First-principles data

Calculations on HfWN2 (P-6m2) (at 8 GPa) with PBEsol yield a lowest Γ-point phonon frequency excluding acoustic modes (imaginary reported as negative) of 108.2 cm-1. Experimentally, unstrained W0.5Mo0.5S2 (alloy, P63/mmc) has a band gap of 1.4 eV (photoluminescence at ambient conditions). Calculations on ordered W<sub>0.5</sub>Mo<sub>0.5</sub>S<sub>2</sub> (P-3m1) (at the lattice parameters of WMoSe<sub>4</sub>) with rVV10 yield a calculated electronic band gap of 0.3 eV. Calculations on ordered W<sub>0.5</sub>Mo<sub>0.5</sub>Te<sub>2</sub> (P-3m1) (-1.6% biaxial strain parallel to (0001)) with rev-vdW-DF2 yield a conduction-band effective mass of 0.45 m₀. With LAK, we obtain for Ge3Si5 (P3m1) a formation energy from the elements of 0.0 eV per atom. Calculations on CdHgSSe (P3m1) (+2% biaxial strain parallel to (0001)) with LDA yield a strain energy per atom of 5.763 meV per atom and an avg. in-plane stress (+ = tension) of 1.825 GPa. Experimentally, unstrained MgSiO3 (Pbca) has a volume of 10.42 Å³/atom (diffraction). Calculations on MgSiO<sub>3</sub> (R3c) (-0.8% uniaxial strain parallel to [1-100]) with PBE+D3(BJ) yield a volume of 8 Å^3/atom. With vdW-DF-cx, we obtain for ordered Hf<sub>0.25</sub>Zr<sub>0.75</sub>N (Cmmm) a calculated electronic band gap of 0.0 eV. With HSE06, we obtain for PbCdSSe (P4/mmm) a calculated electronic band gap of 0.0 eV. Calculations on TaW<sub>2</sub>MoN<sub>4</sub> (P3m1) (+1.2% biaxial strain parallel to (0001)) with PW91 yield an electronic density of states near the Fermi level (within about 0.2 eV) of 0.706 states/eV per atom. Calculations on ordered Si<sub>0.5</sub>Ge<sub>0.5</sub> (Imm2) (+1% biaxial strain parallel to (010)) with vdW-DF2 yield a m<sub>h</sub>* (harmonic average over directions) of 0.139 m₀. Calculations on HfNbTi2Si4 (Pmmm) (+1.5% biaxial strain in the (100) plane, other dimensions held) with PBEsol yield a calculated electronic band gap of 0.0 eV. With r²SCAN, we obtain for AgCu<sub>5</sub>Al<sub>6</sub> (Pmmm) (remark: doubtful: the k-mesh, or the interpolation on it, may be too coarse) a cell parameter a of 2.710 Å, a lattice parameter b of 6.409 Å and a cell parameter along the c axis of 9.437 Å. With PBEsol, we obtain for RuCo<sub>2</sub>NiSi<sub>8</sub> (Cm) (+1% uniaxial strain parallel to [001]) a longest Ru bond length in the first coordination shell of 2.441 Å and a strain averaged over the two transverse directions of -0.347 %. With rev-vdW-DF2, we obtain for W<sub>2</sub>Ti<sub>2</sub>SeTe<sub>7</sub> (P3m1) a volumetric mass density of 7.776 g/cm^3, an average nearest-neighbor distance of 2.728 Å, a cell parameter a of 3.576 Å, a cell parameter along the c axis of 27.68 Å and a mean bond length between the Ti site and its 6 nearest neighbours of 2.761 Å. Calculations on VCrSe2 (C2/m) (-1% biaxial strain in the (001) plane) with SevenNet-l3i5 (machine-learned potential) (remark: doubtful) yield a strain energy per atom of 1.577 meV per atom and an avg. in-plane stress (+ = tension) of -1.365 GPa. Calculations on ZnMn3Te4 (P-3m1) (on the lattice of CdMn3Te4) with PBE yield an electronic density of states near the Fermi level (within about 0.2 eV) of 0.623 states/eV per atom, a spin polarization around the Fermi energy of 3.35 % and a max. atomic spin moment m<sub>s</sub> of 3.923 μ_B. With r²SCAN, we obtain for AlPb<sub>2</sub>NbO<sub>6</sub> (Pmm2) a volume of 12 Å^3/atom. With LDA, we obtain for MnFe<sub>2</sub> (P-3m1) (-4.5% biaxial strain in (0001), no Poisson relaxation) an electronic density of states near the Fermi level (within about 0.2 eV) of 1.424 states/eV per atom, a ⟨v<sub>F</sub>⟩ of 3.353 10⁵ m/s, a strain energy per atom of 120.9 meV per atom and an avg. in-plane stress (+ = tension) of -49.42 GPa. Calculations on an ultrathin sheet of Sb<sub>2</sub>Se<sub>2</sub>Te with r²SCAN yield an IP of 5.7 eV. With PBEsol, we obtain for Pb2SSe (R-3m) (+0.5% biaxial strain in the (0001) plane) a volume of 27 Å^3/atom. With PBE, we obtain for SnPbZr<sub>2</sub>O<sub>6</sub> (Pmm2) (remark: doubtful) a mean bond length between the Sn site and its 4 nearest neighbours of 2.384 Å. With PET-OMat-S (machine-learned potential), we obtain for PtNiGeSi (Pm) (remark: without LO-TO splitting) a highest optical phonon frequency at Γ of 363 cm-1. Measurements on unstrained SiC (3-layer polytype, F-43m) find a highest zone-centre phonon of 795 cm⁻¹ (Raman). Calculations on 2H-SiC (P63mc) (-1.5% biaxial strain in the (0001) plane) with Vashishta (force field) (remark: without LO-TO splitting) yield a highest optical phonon frequency at Γ of 1028 cm-1. With HSEsol, we obtain for a sheet of VS2 (on the lattice of SnS2) a net magnetic moment μ of 0.3 Bohr magnetons per atom. Calculations on Ti2N2Se (Cmc21) with PBEsol yield a volumetric mass density of 3.701 g/cm^3, an average nearest-neighbor distance of 1.993 Å, a cell parameter a of 11.63 Å, a lattice parameter b of 5.896 Å, a cell parameter along the c axis of 5.306 Å and a mean bond length between the Se site and its 2 nearest neighbours of 2.417 Å. Calculations on ZrNbTa<sub>2</sub>Si<sub>4</sub> (Pmmm) (9 GPa) with PBEsol yield an electronic density of states near the Fermi level (within about 0.2 eV) of 0.457 states/eV per atom. Calculations on Cs<sub>2</sub>MnNiI<sub>6</sub> (P-3m1) (-2.4% uniaxial strain parallel to [1-100]) with PBE yield a cell parameter a of 8.153 Å, a cell parameter along the c axis of 6.894 Å, a volumetric mass density of 4.696 g/cm^3, an average nearest-neighbor distance of 3.053 Å, a distance from manganese to the closest atom in its first coordination shell of 2.869 Å and a longest Mn bond length in the first coordination shell of 2.885 Å. As measured, Co21B6Ge2 (Fm-3m) has a = 10.499 Å (Cr23C6 type (tau)). Calculations on Co<sub>21</sub>B<sub>6</sub>Ge<sub>2</sub> (Fm-3m) with PBE yield a cell parameter a of 10.44 Å. With GFN1-xTB (tight binding), we obtain for hcp Ru (P63/mmc) (+0.75% biaxial strain in the (0001) plane) (remark: without LO-TO splitting) a highest optical phonon frequency at Γ of 198 cm-1. Calculations on Al<sub>4</sub>P<sub>2</sub>AsSb (Pmm2) with SevenNet-l3i5 (machine-learned potential) yield a Hill shear modulus of 31.82 GPa and a Hill Young's modulus E<sub>H</sub> of 81.94 GPa. With PBEsol, we obtain for tetragonal Sr<sub>2</sub>MgWO<sub>6</sub> a volume of 12 Å^3/atom. With LDA, we obtain for ZnZrH6 (R-3m) (remark: doubtful) an electronic density of states near the Fermi level (within about 0.2 eV) of 0.101 states/eV per atom.